First-principles data

Within PBE, Zn2SSe [P-4m2] (+1% biaxial strain in the (001) plane) (remark: without LO-TO splitting) is found to have an ω_max(Γ) of 266 cm-1.
AuCuSn2 [P-3m1] (-1.2% uniaxial strain along [0001]) was studied in PET-OMAD-S (machine-learned potential) (remark: without LO-TO splitting), where its ω_max(Γ) equals 222 cm-1.
MoW [Cmme, No. 67] ((001) biaxial strain, ε = -0.8%) was studied in EAM (force field) (remark: without LO-TO splitting), where its ω_max(Γ) equals 271 cm-1.
LuNaS₂ [R3̄m, No. 166] was studied in PBEsol+D3 (remark: without LO-TO splitting), where its ω_max(Γ) equals 293 cm-1.
TiAl [P-6m2] (+1.6% biaxial strain in the (11-20) plane) was studied in PBE (remark: without LO-TO splitting), where its ω_max(Γ) equals 319 cm-1.
Within LDA, AlIn₂AsSb₂ [P3m1, No. 156] (biaxially strained by +3% in the (0001) plane, cell otherwise fixed) (remark: without LO-TO splitting) is found to have an ω_max(Γ) of 303 cm-1.
Within r²SCAN, MgHgTe2 [R3m] (remark: without LO-TO splitting) is found to have an ω_max(Γ) of 243 cm-1.
Within PET-OMat-S (machine-learned potential), Zr₄CAs₄ [I4/mmm, No. 139] ((001) biaxial strain, ε = -1.2%) (remark: without LO-TO splitting) is found to have an ω_max(Γ) of 314 cm-1.
CdCaSi₂O₆ [C2/c, No. 15] was studied in PBEsol (remark: without LO-TO splitting), where its ω_max(Γ) equals 1036 cm-1.
Within r²SCAN, diamond-cubic Ge [Fd-3m] (remark: without LO-TO splitting) is found to have an ω_max(Γ) of 300 cm-1. Experimentally, Ge (Fd-3m) has a highest zone-centre phonon of 301 cm⁻¹ (diamond type, Raman scattering).
Within PET-OMat-S (machine-learned potential), Cu2In3Sn [Amm2] (remark: without LO-TO splitting) is found to have an ω_max(Γ) of 166 cm-1.
LiF2H [R-3m] was studied in PBE (remark: without LO-TO splitting), where its ω_max(Γ) equals 1766 cm-1.
Within BKS (force field), alpha-quartz SiO₂ (biaxially strained by +2% in the (0001) plane, cell otherwise fixed) (remark: without LO-TO splitting) is found to have an ω_max(Γ) of 1227 cm-1. In experiments on unstrained SiO2 (P3221), the highest zone-centre phonon is 1157 cm⁻¹ (1.5 K, infrared reflectivity fit).
AlNaSSe [R3m, No. 160] was studied in PET-MAD-S 1.6 (machine-learned potential) (remark: without LO-TO splitting), where its ω_max(Γ) equals 607 cm-1.
Within AM05, zinc blende HgTe (remark: without LO-TO splitting) is found to have an ω_max(Γ) of 105 cm-1. As measured, HgTe (zinc blende, F-43m) has a highest zone-centre phonon of 116 cm⁻¹ (film, 1.5 K, resonant Raman scattering).
Within PBE, AlB2-type ScB₂ (remark: without LO-TO splitting) is found to have an ω_max(Γ) of 769 cm-1.
PtNiCo₂ [I4/mmm, No. 139] was studied in EAM (force field) (remark: without LO-TO splitting), where its ω_max(Γ) equals 280 cm-1.
Within PBE, zinc blende AlN ((110) biaxial strain, ε = -0.8%) (remark: without LO-TO splitting) is found to have an ω_max(Γ) of 653 cm-1. In the lab, AlN (F-43m) shows a highest zone-centre phonon of 646 cm⁻¹ (film, infrared spectroscopic ellipsometry).
Within SevenNet-0+D3(BJ) (machine-learned potential), Hf₂BaSrO₆ [P4/mmm, No. 123] (remark: without LO-TO splitting) is found to have an ω_max(Γ) of 767 cm-1.
ZnMg₃F₈ [Pmmm, No. 47] was studied in PBEsol (remark: without LO-TO splitting), where its ω_max(Γ) equals 515 cm-1.
Mo₂Se₃Te [P3m1, No. 156] ((0001) biaxial strain, ε = -2.4%) was studied in PBE+D3(BJ) (remark: without LO-TO splitting), where its ω_max(Γ) equals 349 cm-1.
Within EAM (force field), TaTi [Cmmm, No. 65] (+1.2% uniaxial deformation along [100]) (remark: without LO-TO splitting) is found to have an ω_max(Γ) of 241 cm-1.
Within MACE-MPA-0+D3(BJ) (machine-learned potential), PbAl2HfO6 [P4/mmm] (remark: without LO-TO splitting) is found to have an ω_max(Γ) of 860 cm-1.
Zn₂MgO₃ [P3m1, No. 156] was studied in LDA (remark: without LO-TO splitting), where its ω_max(Γ) equals 605 cm-1.
Within GFN1-xTB (tight binding), Ge₅C₃ [P4̄3m, No. 215] (remark: without LO-TO splitting) is found to have an ω_max(Γ) of 512 cm-1.
Within PET-MAD-S 1.6 (machine-learned potential), SnAl₃Pd₄ [R3, No. 146] (remark: without LO-TO splitting) is found to have an ω_max(Γ) of 302 cm-1.
InAl₃P₄ [P4̄3m, No. 215] (biaxially strained by +1% in the (001) plane, cell otherwise fixed) was studied in SevenNet-l3i5 (machine-learned potential) (remark: without LO-TO splitting), where its ω_max(Γ) equals 383 cm-1.
Within MACE-MPA-0 (machine-learned potential), NbBiSr₂Te₆ [P3̄m1, No. 164] (remark: without LO-TO splitting) is found to have an ω_max(Γ) of 139 cm-1.
Within PBE, NaNO₂ [Imm2, No. 44] (remark: without LO-TO splitting) is found to have an ω_max(Γ) of 1289 cm-1. Experimentally, NaNO2 (Imm2) has a highest zone-centre phonon of 1320 cm⁻¹ (ferroelectric, 298 K, A1 internal mode nu1, only TO modes listed).
Within MACE-MPA-0 (machine-learned potential), Y₂MgTe₄ [P6̄m2, No. 187] ((0001) biaxial strain, ε = -1%) (remark: without LO-TO splitting) is found to have an ω_max(Γ) of 246 cm-1.
Within PBE, GaScN₂ [P4/mmm, No. 123] (at 6 gigapascals) (remark: without LO-TO splitting) is found to have an ω_max(Γ) of 558 cm-1.
Within bond-order (force field), Cd₂SeTe [R3m, No. 160] ((0001) biaxial strain, ε = +1%) (remark: without LO-TO splitting) is found to have an ω_max(Γ) of 212 cm-1.